Computed values

Crystal  Space group  Method  Remark  Result  measured
Ca3MgMnO6  R-3c  r2SCAN+U  -  maximum atomic magnetic moment μ_max 2.58 μB; μ0M 0.00 T; magnetic energy difference ΔE = E_other − EFM (lowest-energy other order) -6 meV per magnetic atom  -
Mn2O(PO4)  C2/c, #15  r2SCAN+U  -  maximum atomic magnetic moment μ_max 4.22 μB; μ0M 0.00 T; magnetic energy difference ΔE = E_other − EFM (lowest-energy other order) -32 meV per magnetic atom  -
Mn2Co3Al  Cmmm  r2SCAN  -  maximum atomic magnetic moment μ_max 2.95 μB; μ0M 1.38 T; absolute spin polarisation at the Fermi level 66 %; magnetic energy difference ΔE = E_other − EFM (lowest-energy other order) 50 meV per magnetic atom  -
antiperovskite Mn3NiN  Pm-3m, #221  r2SCAN  -  maximum atomic magnetic moment μ_max 3.08 μB; μ0M 0.00 T; absolute spin polarisation at the Fermi level 0.00 %; magnetic energy difference ΔE = E_other − EFM (lowest-energy other order) -42.7 meV per magnetic atom  -
Sm4Cd3  I4/mmm, #139  r2SCAN  4f moments left out; the magnetic order is undecided  maximum atomic magnetic moment μ_max 0.27 μB; μ0M 0.00 T; absolute spin polarisation at the Fermi level 0.00 %; magnetic energy difference ΔE = E_other − EFM (lowest-energy other order) -2 meV per magnetic atom  -
NiIrO4  I41md, #109  r2SCAN  -  maximum atomic magnetic moment μ_max 1.07 μB; μ0M 0.20 T; absolute spin polarisation at the Fermi level 19 %; magnetic energy difference ΔE = E_other − EFM (lowest-energy other order) 15 meV per magnetic atom  -
Mn3Co3Ga2  R3m, #160  r2SCAN  -  maximum atomic magnetic moment μ_max 3.41 μB; μ0M 0.74 T; absolute spin polarisation at the Fermi level 56 %; magnetic energy difference ΔE = E_other − EFM (lowest-energy other order) -108 meV per magnetic atom  -
LaMnSi  P4/nmm, #129  r2SCAN  -  maximum atomic magnetic moment μ_max 3.64 μB; magnetic energy difference ΔE = E_other − EFM (lowest-energy other order) -146 meV per magnetic atom  ordered moment 3.27 μB (powder, for Mn, 1.4 K, neutron diffraction)
Sc6Co2Ge  P-62m, #189  r2SCAN  the magnetic order is undecided  maximum atomic magnetic moment μ_max 1.44 μB; μ0M 0.00 T; absolute spin polarisation at the Fermi level 0.00 %; magnetic energy difference ΔE = E_other − EFM (lowest-energy other order) -3 meV per magnetic atom  -
CaMnF5  C2/c, #15  r2SCAN+U  -  maximum atomic magnetic moment μ_max 3.25 μB; μ0M 0.00 T; magnetic energy difference ΔE = E_other − EFM (lowest-energy other order) -20 meV per magnetic atom  -
Gd3GaO6  Cmc21  r2SCAN  the magnetic order is undecided  maximum atomic magnetic moment μ_max 6.86 μB; μ0M 0.00 T; magnetic energy difference ΔE = E_other − EFM (lowest-energy other order) -3 meV per magnetic atom  -
Y2MnS4  Cmc21, #36  HSE06  -  maximum atomic magnetic moment μ_max 4.43 μB; μ0M 0.00 T; magnetic energy difference ΔE = E_other − EFM (lowest-energy other order) -8 meV per magnetic atom  -
Sc3AlC2  P63/mmc  r2SCAN  the magnetic order is undecided  maximum atomic magnetic moment μ_max 0.19 μB; μ0M 0.12 T; absolute spin polarisation at the Fermi level 67 %; magnetic energy difference ΔE = E_other − EFM (lowest-energy other order) 3 meV per magnetic atom  -
K3FeO3  C2/m  r2SCAN+U  -  maximum atomic magnetic moment μ_max 3.65 μB; μ0M 0.00 T; magnetic energy difference ΔE = E_other − EFM (lowest-energy other order) -51 meV per magnetic atom  -
CeCu2Si2  I4/mmm, #139  r2SCAN  -  maximum atomic magnetic moment μ_max 0.80 μB; μ0M 0.00 T; absolute spin polarisation at the Fermi level 0.00 %; magnetic energy difference ΔE = E_other − EFM (lowest-energy other order) -10 meV per magnetic atom  ordered moment 0.1 μB (for Ce, spin-density wave, stoichiometric, approximate, neutron scattering)
Fe5Ga2Si  Pmmn  r2SCAN  -  maximum atomic magnetic moment μ_max 2.69 μB; μ0M 0.00 T; absolute spin polarisation at the Fermi level 0.00 %; magnetic energy difference ΔE = E_other − EFM (lowest-energy other order) -18 meV per magnetic atom  -
Ru2FeSn  Fm-3m, #225  r2SCAN  -  maximum atomic magnetic moment μ_max 3.35 μB; μ0M 0.86 T; absolute spin polarisation at the Fermi level 8 %  ordered moment 3.16 μB (for Fe, at 15 K, by neutron diffraction, on a powder), saturation moment per atom 0.825 μB (Heusler, 77 K, in a field of 7 kOe)
MnOs  P-6m2  r2SCAN  -  maximum atomic magnetic moment μ_max 3.30 μB; μ0M 0.00 T; absolute spin polarisation at the Fermi level 0.00 %; magnetic energy difference ΔE = E_other − EFM (lowest-energy other order) -281 meV per magnetic atom  -
CaV4O9  P4/n  HSE06  -  maximum atomic magnetic moment μ_max 0.69 μB; μ0M 0.00 T; magnetic energy difference ΔE = E_other − EFM (lowest-energy other order) -8 meV per magnetic atom  -
ScVO3  Pnma, #62  r2SCAN+U+rVV10  -  maximum atomic magnetic moment μ_max 1.50 μB; μ0M 0.00 T; magnetic energy difference ΔE = E_other − EFM (lowest-energy other order) -1 meV per magnetic atom  -
NaFeO2  Pna21  r2SCAN+U  -  maximum atomic magnetic moment μ_max 3.70 μB; μ0M 0.00 T; magnetic energy difference ΔE = E_other − EFM (lowest-energy other order) -282 meV per magnetic atom  ordered moment 4.2 μB (β, for Fe, 290 K); NaFeO2 (R-3m): saturation moment per atom 1.25 μB (in a saturating field, pulsed-field magnetization to 25 T)
V3Si2O8  Cmce, #64  HSE06  -  maximum atomic magnetic moment μ_max 2.04 μB; μ0M 0.00 T; magnetic energy difference ΔE = E_other − EFM (lowest-energy other order) -107 meV per magnetic atom  -
Ca2VO4  Pbam, #55  r2SCAN+U  the magnetic order is undecided  maximum atomic magnetic moment μ_max 0.80 μB; μ0M 0.14 T; magnetic energy difference ΔE = E_other − EFM (lowest-energy other order) 0.0 meV per magnetic atom  -
Fe13Si2  P-1, #2  r2SCAN  -  maximum atomic magnetic moment μ_max 2.75 μB; μ0M 2.19 T; absolute spin polarisation at the Fermi level 30 %; magnetic energy difference ΔE = E_other − EFM (lowest-energy other order) 55 meV per magnetic atom  -